Calculated properties

Formula & Symmetry & Case & Method & Remark & Result & experimental value \\
\hline
LiAgF4 & P21/c & (001) surface, 8.1 Å film & HSE06@PBE & - & computed minimum direct energy gap 3.257 eV & - \\
alpha-V$_{2}$O$_{5}$ & #59 & neutral vanadium vacancy, supercell size: 28 atoms & DFT (PBE) & - & M$_{tot}$ per cell 1.001 μB; highest spin magnetic moment among all atomic sites 0.467 μB & - \\
tetragonal SnO & - & - & PBE+D3(BJ) & - & unit-cell edge length a 3.838 Å; lattice parameter c 4.748 Å; mass density 6.396 g/cm^3; average distance from each atom to its closest neighbor 2.243 Å; average interlayer spacing 4.748 Å & a = 3.803, c = 4.838 Å (black, litharge type), density = 6.45 g/cm³ (tetragonal, 298 K) \\
(110) tetragonal NiZn surface & - & thickness t = 9.4 Å & SevenNet-0 (machine-learned potential) & - & specific surface energy 1.4 J/m^2 & - \\
InAuSb$_{2}$ & #156 & gold-site mercury, site fraction 1/9 & DFT (PBEsol) & - & N(E) within ~0.4 eV of E$_{F}$ 0.540 states/eV per atom & - \\
SnPbF4 & P4/mmm & - & HSE06@PBE & - & computed electronic band gap 4.3 eV & SnPbF4 (fluorite, Fm-3m): band gap = 3.5 eV (quenched to room temperature) \\
CdHgSTe & #156 & - & Stillinger-Weber (force field) & - & G$_{H}$ 21.07 GPa; Young's modulus (Voigt–Reuss–Hill average) 55.11 GPa; elastic tensor component C$_{11}$ 70.66 GPa; elastic tensor component C$_{12}$ 31.49 GPa; elastic tensor component C$_{13}$ 34.74 GPa; elastic tensor component C$_{33}$ 91.51 GPa & - \\
Mg3SSeTe(100) surface & Imm2 & film thickness 8.5 Å & HSE06 hybrid DFT & - & computed minimum direct energy gap 3.049 eV & - \\
(11$\bar{2}$0) WSiC$_{2}$ surface & #156 & thickness t = 9.3 Å & DFT-LDA & - & electron work function 4.9 eV & - \\
CuAgGa$_{2}$Se$_{4}$ & #82 & - & DFT (PBEsol) & - & highest phonon frequency at q = 0 for the cell used in the calculation 245.8 cm-1; enthalpy of mixing ΔH$_{mix}$ from the I$\bar{4}$2d end members AgGaSe$_{2}$ and CuGaSe$_{2}$ 8.109 meV/atom & - \\
(010) SnSiO$_{4}$ surface & #65 & thickness t = 13.0 Å & DFT (PBE) & - & electron affinity (EA) 5.9 eV & - \\
(010) CoNiB$_{2}$ surface & #26 & thickness t = 11.7 Å & DFT-LDA & - & computed electronic band gap 0.0 eV & - \\
(100) InAl$_{2}$P$_{2}$As surface & #44 & thickness t = 4.0 Å & DFT (PBEsol) & - & average distance from each atom to its closest neighbor 2.357 Å; distance between the top and bottom atomic planes of the slab 2.631 Å; shortest interatomic distance 2.295 Å & - \\
(11$\bar{2}$0) Hg$_{5}$Se$_{2}$Te$_{3}$ surface & #160 & thickness t = 9.2 Å & PBEsol+D3(BJ) & - & valence band maximum below the vacuum level 5.2 eV & - \\
Ta$_{2}$Mo$_{2}$O$_{11}$ & #166 & - & PBE+D3(BJ) & - & unit-cell edge length a 5.677 Å; lattice parameter c 25.28 Å; mass density 5.152 g/cm^3; average distance from each atom to its closest neighbor 1.814 Å; average interlayer spacing 8.426 Å & a = 5.627, c = 25.142 Å (single crystal, X-ray diffraction) \\
Cd$_{5}$Se$_{4}$Te & #119 & - & MACE-MPA-0 (machine-learned potential) & - & average volume per atom 31 Å3/atom & - \\
InGaS2 & P3m1 & sheet, 3 layers & r²SCAN+D3(BJ) & doubtful & electron affinity (EA) 4.2 eV & - \\
(0001) rh-In$_{2}$O$_{3}$ surface & - & thickness t = 9.7 Å & DFT (PBE) & doubtful: it includes the strain energy of another functional's geometry & specific surface energy 1.1 J/m^2 & - \\
SiC & #166 & silicon-site gallium, site fraction 1/14 & PET-MAD-S 1.6 (machine-learned potential) & - & substitution energy 1.2 eV & - \\
Ga$_{4}$PAs$_{3}$ & #25 & neutral arsenic-on-phosphorus antisite, 32 atoms per supercell, pure elements as reference & DFT (PBE) & doubtful: it includes the strain energy of another functional's geometry & formation energy E$_{f}$ 0.3 eV & - \\
rock-salt CoH & - & - & DFT (PBEsol) & - & average volume per atom 6 Å3/atom & - \\
PbSiGe$_{2}$ & #8 & - & DFT (PBE) & - & average volume per atom 27 Å3/atom & - \\
InAlPAs & #25 & - & DFT-LDA & - & average volume per atom 23 Å3/atom & - \\
1T-PtS$_{2}$ & #164 & atomically thin sheet, 3 layers thick & DFT (PBE) & - & valence band maximum below the vacuum level 5.5 eV & - \\
(111) LaB$_{6}$ surface & #221 & thickness t = 4.8 Å & RPBE+D3 & - & electron affinity (EA) 3.7 eV & - \\
YScSi2O7 & C2 & Fe substituting for Si, 1 in 6 & DFT-LDA & doubtful: it includes the strain energy of another functional's geometry & substitution energy 6.3 eV & - \\
L12 Ag$_{3}$Au & - & - & DFT (PBE) & - & mass density 12.15 g/cm^3; average distance from each atom to its closest neighbor 2.930 Å; unit-cell edge length a 4.144 Å; average bond length from Au to its 12 closest atoms 2.930 Å; average bond length from Ag to its 12 closest atoms 2.930 Å & - \\
(110) Ge-IV surface & - & slab thickness 7.4 Å, H-passivated & DFT-LDA & - & valence band maximum below the vacuum level 4.2 eV & - \\
Nowotny–Juza LiZnAs & - & - & DFT (PBEsol) & - & highest phonon frequency at q = 0 for the cell used in the calculation 372.8 cm-1 & - \\
(100) Ga$_{2}$Al$_{3}$Sb$_{5}$ surface & #44 & thickness t = 8.7 Å & r2SCAN meta-GGA & - & valence band maximum below the vacuum level 5.0 eV & - \\
(11$\bar{2}$0) TiNbC surface & #156 & thickness t = 6.2 Å & DFT (PBE) & - & average distance from each atom to its closest neighbor 2.071 Å; distance between the top and bottom atomic planes of the slab 4.540 Å; shortest interatomic distance 2.018 Å & - \\
Bi2Sb2TeSe5 & - & sheet & PBE+D3(BJ) & - & valence band maximum below the vacuum level 5.5 eV & - \\